Computed values

C12H6Se6 [C2/c], under 6 GPa pressure by DFT (LDA) -> volume 11 Å³/atom; vs experiment: C12H6Se6 (C2/c) at ambient pressure: volume 16.01 Å³/atom (295 K, diffraction)
SnCd3Se4 [Cmmm] by PET-OMat-S (machine-learned potential) -> volume 25 Å³/atom
Cs3TeO3F3 [R3] by DFT (LDA) -> volume 20 Å³/atom
B5PAs3Sb [R3m] by MACE-MPA-0 (machine-learned potential) -> volume 14 Å³/atom
ordered In0.6Ga0.4P0.2As0.8 [Cm] by PBEsol+D3 -> volume 25 Å³/atom
MoBaSbO6 [P-31c] by DFT (r2SCAN) -> volume 16 Å³/atom
beta-molybdenum monoboride [Cmcm], ε_[010] = -1.6%, uniaxial by r²SCAN+D3(BJ)-ATM -> volume 10 Å³/atom; vs experiment: unstrained MoB (I41/amd): volume 10.23 Å³/atom (diffraction)
Al4AgNi2 [R3m] by EAM (force field) (remark: doubtful: it relaxed to a cell whose proportions differ from the given one's by over 8%) -> volume 15 Å³/atom